| crystal | space group | case | method | remark | result | lab value |
|---|---|---|---|---|---|---|
| WPBr | P-6m2 | - | rev-vdW-DF2 | - | unit-cell parameter a 3.191 Å; lattice parameter c 12.52 Å; density 8.871 g/cm³; ⟨d_NN⟩ 2.559 Å | - |
| Ga5InN6 | Cm | - | PBE | - | unit-cell parameter a 12.10 Å; b 3.273 Å; lattice parameter c 7.812 Å; density 6.093 g/cm³; ⟨d_NN⟩ 1.980 Å; lattice angle β of the conventional cell 105.3 deg | - |
| Pt3Fe2 | R-3m | (0001)-plane biaxial strain: -1.5% | LDA | - | unit-cell parameter a 2.673 Å; lattice parameter c 32.61 Å; density 17.20 g/cm³; ⟨d_NN⟩ 2.564 Å; shortest Pt nearest-neighbour distance 2.572 Å; first-shell Pt bond distance (max.) 2.849 Å | - |
| Cr2Ta3C | P4_132 | - | PBE | - | unit-cell parameter a 6.983 Å | - |
| TiHfO4 | I-4m2 | at 10 GPa | LDA | - | unit-cell parameter a 3.819 Å; lattice parameter c 9.651 Å; density 6.850 g/cm³; ⟨d_NN⟩ 1.935 Å; shortest O nearest-neighbour distance 1.923 Å; first-shell O bond distance (max.) 2.099 Å | TiHfO4 (Pbcn) at ambient pressure: density 7.21 g/cm³ |
| AlGaSb2 | P-4m2 | uniaxial strain ε = +3% along [110] | PBE | - | unit-cell parameter a 4.449 Å; lattice parameter c 6.155 Å; density 4.640 g/cm³; ⟨d_NN⟩ 2.704 Å; shortest Ga nearest-neighbour distance 2.706 Å; first-shell Ga bond distance (max.) 2.706 Å | - |
| InSe | R3m | - | PBE+D3(BJ) | - | unit-cell parameter a 4.025 Å; lattice parameter c 24.82 Å; density 5.543 g/cm³; ⟨d_NN⟩ 2.655 Å | a = 4.005, c = 24.96 Å (rhombohedral, X-ray diffraction), density 5.59 g/cm³ (rhombohedral) |
| W6C5 | C2/m | - | LDA | - | unit-cell parameter a 5.247 Å; b 9.089 Å; lattice parameter c 5.227 Å; density 16.43 g/cm³; ⟨d_NN⟩ 2.133 Å; lattice angle β of the conventional cell 109.4 deg | - |
| FeGaO3 | R32 | (11-20)-plane biaxial strain: -1.2% | PBE | not the ground state | unit-cell parameter a 5.077 Å; lattice parameter c 13.58 Å; density 5.640 g/cm³; ⟨d_NN⟩ 1.954 Å; shortest Ga nearest-neighbour distance 1.941 Å; first-shell Ga bond distance (max.) 2.119 Å | unstrained FeGaO3 (Pna21): density 5330 kg/m³ |
| hcp Ti | - | uniaxial strain ε = +1.5% along [0001] | PBEsol | - | unit-cell parameter a 2.888 Å; lattice parameter c 4.658 Å; density 4.726 g/cm³; ⟨d_NN⟩ 2.864 Å; shortest Ti nearest-neighbour distance 2.864 Å; first-shell Ti bond distance (max.) 2.888 Å | unstrained Ti (hcp (α), P63/mmc): a = 2.95, c = 4.68 Å (293 K, X-ray diffraction); unstrained Ti (hexagonal, P63/mmc): density 4508 kg/m³ |
| Al2AsP | P-4m2 | - | PBE | - | unit-cell parameter a 3.972 Å; lattice parameter c 5.616 Å; density 2.996 g/cm³; ⟨d_NN⟩ 2.418 Å; shortest Al nearest-neighbour distance 2.403 Å; first-shell Al bond distance (max.) 2.462 Å | - |
| W2SSeTe2 | P3m1 | - | r2SCAN+rVV10 | - | unit-cell parameter a 3.385 Å; lattice parameter c 13.47 Å; density 9.118 g/cm³; ⟨d_NN⟩ 2.566 Å; shortest W nearest-neighbour distance 2.441 Å; first-shell W bond distance (max.) 2.718 Å | - |
| In4GaAlN6 | Cm | +2% uniaxial strain along [001] | PBEsol | - | unit-cell parameter a 12.40 Å; b 3.378 Å; lattice parameter c 8.299 Å; density 6.340 g/cm³; ⟨d_NN⟩ 2.036 Å; shortest N nearest-neighbour distance 1.928 Å | - |
| SnSe | - | sheet | PBE | - | unit-cell parameter a 4.292 Å; b 4.409 Å; ⟨d_NN⟩ 2.724 Å; out-of-plane distance between the outermost atoms 2.763 Å; shortest Se nearest-neighbour distance 2.724 Å | - |
| Ti4CN3 | P4/mmm | uniaxial strain ε = -2% along [001] | PBE | - | unit-cell parameter a 3.030 Å; lattice parameter c 8.375 Å; density 5.302 g/cm³; ⟨d_NN⟩ 2.085 Å; shortest N nearest-neighbour distance 2.076 Å; first-shell N bond distance (max.) 2.143 Å | - |
| SnCuO2 | P4mm | at 2 GPa | PBE+D3(BJ) | - | unit-cell parameter a 3.849 Å; lattice parameter c 3.834 Å; density 6.264 g/cm³; ⟨d_NN⟩ 2.029 Å; mean Cu-site bond distance (CN = 4) 1.953 Å | - |
| Ga2TeSe | - | two-dimensional structure | PBE | - | unit-cell parameter a 3.981 Å; ⟨d_NN⟩ 2.540 Å; out-of-plane distance between the outermost atoms 4.922 Å; shortest Ga nearest-neighbour distance 2.475 Å; first-shell Ga bond distance (max.) 2.660 Å | - |
| PdTiGe | P-62m | (0001)-plane biaxial strain: -1.5% | PBE | - | unit-cell parameter a 6.550 Å; lattice parameter c 3.798 Å; density 8.011 g/cm³; ⟨d_NN⟩ 2.561 Å; shortest Pd nearest-neighbour distance 2.472 Å; first-shell Pd bond distance (max.) 2.538 Å | unstrained PdTiGe (P-62m): a = 6.603, c = 3.7 Å (293 K, diffraction) |
| WTi | P2_1/m | (001)-plane biaxial strain: +1% | PBEsol | - | unit-cell parameter a 2.773 Å; b 4.507 Å; lattice parameter c 5.175 Å; density 12.12 g/cm³; ⟨d_NN⟩ 2.689 Å; shortest W nearest-neighbour distance 2.689 Å | - |
| V3TiO8 | C2/m | - | PBEsol | - | unit-cell parameter a 9.100 Å; b 5.682 Å; lattice parameter c 4.552 Å; density 4.639 g/cm³; ⟨d_NN⟩ 1.903 Å; lattice angle β of the conventional cell 90.30 deg | - |
| PdHf2 | I4/mmm | - | PBEsol | - | unit-cell parameter a 3.255 Å; lattice parameter c 10.60 Å; density 13.70 g/cm³; ⟨d_NN⟩ 2.846 Å | a = 3.251, c = 11.061 Å (diffraction) |
| HfWS4 | P-6m2 | (0001)-plane biaxial strain: +1.6% | rev-vdW-DF2 | - | unit-cell parameter a 3.390 Å; lattice parameter c 12.23 Å; density 6.694 g/cm³; ⟨d_NN⟩ 2.498 Å; shortest W nearest-neighbour distance 2.469 Å; first-shell W bond distance (max.) 2.469 Å | - |
| Li6CSe | P-6m2 | at 12 GPa | PBEsol | - | unit-cell parameter a 3.789 Å; lattice parameter c 6.770 Å; density 2.617 g/cm³; ⟨d_NN⟩ 2.052 Å | - |
| Ga2In2PAs3 | R3m | - | PBEsol | - | unit-cell parameter a 4.117 Å; lattice parameter c 40.47 Å; density 5.240 g/cm³; ⟨d_NN⟩ 2.488 Å | - |